compound  space group  case  measured  method  remark  result
Rh4 Si2 Y1  P4$_{2}$/mnm  V$_\text{Si}^{×}$ center, vs. pure elements, 28 atoms/cell  -  HSE  doubtful: it includes the strain energy of another functional's geometry  E$_{f}$ 3.93 eV
ZrPd2Ag  P4/mmm  (110) surface, 9.7 Å film  -  GGA-PBEsol  -  work function 4.39 eV
CuV2F12  P-1  sheet, 1 layer  -  BEEF-vdW  -  max. atomic spin moment m$_{s}$ 0.721 Bohr magnetons
cubic Mg$_{2}$Ge  -  -  formation enthalpy -120 kJ/mol (most negative of the published measurements)  r2SCAN+D3(BJ)  doubtful: it includes the strain energy of another functional's geometry  E$_{form}$ -0.35 eV atom⁻¹
Sc2SiGeO7  Imma  -  -  r2SCAN0  doubtful: it includes the strain energy of another functional's geometry  ΔH$_{mix}$ relative to Sc$_{2}$Si$_{2}$O$_{7}$ (Fd$\bar{3}$m) and Sc$_{2}$Ge$_{2}$O$_{7}$ (Fd$\bar{3}$m) 1.854 meV atom⁻¹
ScV3B8  P6/mmm  -  -  r²SCAN  -  unit-cell parameter a 3.012 Å; cell parameter along the c axis 12.60 Å
Mo7 Ti1  P4/mmm  -  -  HSE  -  density of states within about 0.4 eV of the Fermi energy 0.420 states/eV per atom
Ga1 In6 N8 Sc1  C2/m  -  -  r²SCAN  -  unit-cell parameter a 21.27 Å; b lattice parameter 3.242 Å; cell parameter along the c axis 5.628 Å
Ga3 In1 Ir4 La2  P$\bar{4}$m2  Ru$_\text{Ir}$ center (site 1 of 3), 25% Ru-doped  -  HSE12s  -  density of states within about 0.4 eV of the Fermi energy 0.372 states/eV per atom
MnAu6Cd2  C2/m  -  -  HSE  not the ground state  volume 18.0 Å³ per atom
HfTaSn2S8  C2/m  -  -  OFR2  -  density of states within about 0.4 eV of the Fermi energy 0.232 states/eV per atom
Bi1 Se3 Sn1(010) slab  P2$_{1}$/m  d$_{slab}$ = 8.1 Å  -  HSE  -  calculated band-gap energy 1.51 eV
In4 Mg4 Sn1(001) slab  I4/mmm  d$_{slab}$ = 8.8 Å  -  r2SCAN+SOC  -  work function 3.94 eV
majindeite (Mg$_{2}$Mo$_{3}$O$_{8}$)  -  Zr$_\text{Mg}$ center (4-fold site), 1 in every 4 substituted  -  r²SCAN  doubtful: this method may have relaxed the cell to another structure than the given one  ΔE$_{sub}$ -0.11 eV
TmPd2In  Fm-3m  Cd substituting for In, 12.5% Cd  -  GGA-PBEsol  -  unit-cell parameter a 6.666 Å; ⟨d⟩ from the doped site to its 8 NNs 2.908 Å; per-atom volume change ΔV/V$_{0}$ -0.131 %
2H-NbS$_{2}$  P6$_{3}$/mmc  -  -  r²SCAN  -  density of states within about 0.4 eV of the Fermi energy 0.689 states/eV per atom
Mg4 Sr3 Y1  P4/mmm  -  -  SCAN+rVV10  -  density of states within about 0.4 eV of the Fermi energy 0.866 states/eV per atom
Fe1 Pd4(110) slab  I4/m  d$_{slab}$ = 12.9 Å  -  GGA-PBEsol  -  E$_{surf}$ 2.07 J/m2
AlSiTe  R-3m  sheet, 2 layers  -  rVV10  -  electron effective mass m* 0.44 m₀
Ga2 Rh2 Y1  -  thin (100)-oriented layer, thickness: approx. 8 Å, indexing: ordered cell  -  WC  -  work function 4.03 eV
Al3 As1 N1 P1  P1  Sb$_\text{P}$ center (site 2 of 2), 1 in every 8 substituted  -  TM  doubtful: it includes the strain energy of another functional's geometry  ΔE$_{sub}$ 2.08 eV
Al6 Au2 Pd1(001) slab  Immm  d$_{slab}$ = 12.6 Å  -  PET-MAD-S 1.6 (machine-learned potential)  -  E$_{surf}$ 1.22 J/m2
Zn2In2S5  -  neutral Zn vacancy (site 2 of 2) in a sheet, 36-atom cell, from the pure elements  -  r²SCAN  -  E$_{f}$ 1.07 eV
Mg3 O2 S3 Se1 Te2 Zn5  Pmm2  -  -  GGA-PBEsol  -  volume 20.3 Å³ per atom
Co1 Ni2(100) slab  C2/c  d$_{slab}$ = 8.0 Å  -  r²SCAN  -  density of states within about 0.2 eV of the Fermi energy 1.013 states/eV per atom; spin polarization near the Fermi level -69.10 %; max. atomic spin moment m$_{s}$ 2.047 Bohr magnetons
Co4 Cu2 Nb1 Ti3  Amm2  -  -  r²SCAN  -  average bond length from Nb to its 6 closest atoms 2.489 Å
Ba4SnGeP4  P21  -  -  PET-MAD-S 1.6 (machine-learned potential)  -  E$_{form}$ -1.02 eV atom⁻¹
Ba2Pd6GeAs  R-3m  (11-20) surface, 13.3 Å film  -  HSE  doubtful: it includes the strain energy of another functional's geometry  E$_{surf}$ 0.82 J/m2
Au2 Ba2 Sn1(010) slab  Immm  d$_{slab}$ = 6.4 Å  -  r²SCAN  -  E$_{surf}$ 0.38 J/m2
ramsdellite TiO2  Pnma  Te substituting for Ti, 1 in 16  -  r²SCAN  -  ΔE$_{sub}$ 7.79 eV
Fe6 Ge4 Sc1  R$\bar{3}$m  Si$_\text{Ge}$ center (10-fold site), 1 in every 16 substituted  -  PBEsol+DMFT  not the ground state  largest local d moment surviving at long times in the paramagnet 1.573 Bohr magnetons; largest instantaneous d-shell magnetic moment 2.226 Bohr magnetons
Al1 Au1 Ti1  -  thin (11$\bar{2}$0)-oriented layer, thickness ≈ 11 Å, Ga substituted for the outermost Al  -  HISS  -  density of states within about 0.2 eV of the Fermi energy 0.285 states/eV per atom; spin polarization near the Fermi level -16.78 %; max. atomic spin moment m$_{s}$ 1.420 Bohr magnetons